TiMo2PtS8 in P3m1 (+2% biaxial strain in the (0001) plane) was studied in PBE+D3(BJ), where its atomic volume equals 18 A^3/atom.

monoclinic ordered Mg$_{0.5}$Cd$_{0.5}$ZnSiO$_{4}$ in C2 (-1% biaxial strain in the (010) plane) was studied in MACE-MPA-0 (machine-learned potential), where its atomic volume equals 12 A^3/atom.

Within PBE, tetragonal ordered HfGe$_{0.5}$Si$_{0.5}$O$_{4}$ in I$\bar{4}$ is found to have an atomic volume of 10 A^3/atom.

In the lab, InAs (F-43m) shows a volume of 27.79 Å³/atom (diffraction). Within r2SCAN+D3(BJ), wurtzite InAs is found to have an atomic volume of 28 A^3/atom.

Within CHGNet 0.3.0 (machine-learned potential), monoclinic ordered In$_{0.25}$Ga$_{0.75}$As$_{0.75}$Sb$_{0.25}$ in Cm (+1.5% uniaxial strain along [001]) is found to have an atomic volume of 27 A^3/atom.

Sn3SeTe2 in I4/mmm was studied in PBE, where its atomic volume equals 32 A^3/atom.

K2NaGdCl6 in Fm-3m was studied in PBE+U, where its atomic volume equals 31 A^3/atom.

Within SevenNet-l3i5 (machine-learned potential), Ti3NbN4 in Pm-3m is found to have an atomic volume of 10 A^3/atom.

Within PBE, tetragonal ordered Ta$_{0.5}$Nb$_{0.5}$VO$_{5}$ in P4 is found to have an atomic volume of 14 A^3/atom.

Within GFN1-xTB (tight binding), Si2C3 in R3m (at 6 GPa) (remark: doubtful: it relaxed to a cell whose proportions differ from the given one's by over 8%) is found to have an atomic volume of 10 A^3/atom.

monoclinic Ti$_{3}$SeS$_{2}$ in Cm (+0.8% uniaxial strain along [100]) was studied in CHGNet 0.3.0 (machine-learned potential), where its atomic volume equals 16 A^3/atom.

trigonal HfTi$_{2}$MoN$_{4}$ in P3m1 (at 3 GPa) was studied in PBEsol, where its atomic volume equals 10 A^3/atom.

WPt in Pmma was studied in revTPSS, where its atomic volume equals 15 A^3/atom.

When unstrained LiNbO3 (R3c) is measured, the volume is 10.62 Å³/atom (293 K, diffraction). ferroelectric LiNbO$_{3}$ in R3c (-0.8% uniaxial strain along [0001]) was studied in PET-OMat-S+D3(BJ) (machine-learned potential), where its atomic volume equals 11 A^3/atom.

Cd3S2Te in P3m1 (-1% biaxial strain in the (0001) plane) was studied in Stillinger-Weber (force field), where its atomic volume equals 27 A^3/atom.

Within PET-OMat-S (machine-learned potential), tetragonal ordered Cs$_{0.5}$Rb$_{0.5}$CaCl$_{3}$ in P4/mmm is found to have an atomic volume of 32 A^3/atom.

In4GaNSb4 in Cm was studied in MACE-MPA-0 (machine-learned potential), where its atomic volume equals 30 A^3/atom.

Experiment gives unstrained InBi (P4/nmm) a volume of 29.88 Å³/atom (diffraction). Within PET-OMAD-S (machine-learned potential), InBi in Pmmn (-1% biaxial strain in the (001) plane) is found to have an atomic volume of 29 A^3/atom.

Measurements on unstrained CdCl2 (R-3m) find a volume of 24.94 Å³/atom (diffraction). rhombohedral CdCl$_{2}$ in R$\bar{3}$m (+1% biaxial strain in the (0001) plane) was studied in revPBE+D3(BJ), where its atomic volume equals 25 A^3/atom.

In the lab, unstrained KF (Fm-3m) shows a volume of 19.11 Å³/atom (diffraction). Within PET-OMAD-S+D3(BJ) (machine-learned potential), rocksalt KF (-2% uniaxial strain along [001]) is found to have an atomic volume of 18 A^3/atom.

Within Stillinger-Weber (force field), monoclinic ordered ZnS$_{0.6}$Te$_{0.4}$ in C2 (+2% uniaxial strain along [010]) is found to have an atomic volume of 23 A^3/atom.

orthorhombic K$_{2}$PbSnIBr$_{5}$ in Pmmm was studied in MACE-MPA-0 (machine-learned potential), where its atomic volume equals 43 A^3/atom.

Measurements on unstrained SiO2 (P3221) find a volume of 12.55 Å³/atom (diffraction). Within BKS (force field), alpha-quartz SiO$_{2}$ in P3$_{2}$21 (+0.75% uniaxial strain along [0001]) is found to have an atomic volume of 13 A^3/atom.

trigonal Al$_{3}$NPAs in P3m1 was studied in r2SCAN, where its atomic volume equals 18 A^3/atom.

In experiments on TaC (Fm-3m) at ambient pressure, the volume is 11.04 Å³/atom (diffraction). Within PBEsol, TaC in F-43m (at 3 GPa) is found to have an atomic volume of 14 A^3/atom.

Experimentally, Tc (P63/mmc) at ambient pressure has a volume of 14.30 Å³/atom (diffraction). hcp Tc in P63/mmc (at 20 GPa) was studied in SCAN, where its atomic volume equals 13 A^3/atom.

In experiments on Si3N4 (P63/m) at ambient pressure, the volume is 10.39 Å³/atom (200 K, diffraction). willemite-II Si$_{3}$N$_{4}$ (at 16 GPa) was studied in PW91, where its atomic volume equals 9 A^3/atom.

Within revTPSS, trigonal LaYAl$_{2}$O$_{6}$ in P$\bar{3}$m1 is found to have an atomic volume of 13 A^3/atom.

B2 CoAl in Pm-3m (at 5 GPa) was studied in PBEsol, where its atomic volume equals 11 A^3/atom.

In experiments on C (Fd-3m), the volume is 5.67 Å³/atom (293 K, diffraction). cubic C in Ia$\bar{3}$ was studied in SCC-DFTB (tight binding), where its atomic volume equals 6 A^3/atom.

Within SevenNet-0+D3(BJ) (machine-learned potential), orthorhombic ordered Hf$_{0.25}$Zr$_{0.25}$Ti$_{0.5}$Se$_{2}$ in Cmm2 is found to have an atomic volume of 24 A^3/atom.

Experiment gives HgTe (F-43m) a volume of 34.01 Å³/atom (diffraction). Within Stillinger-Weber (force field), coloradoite (HgTe) is found to have an atomic volume of 34 A^3/atom.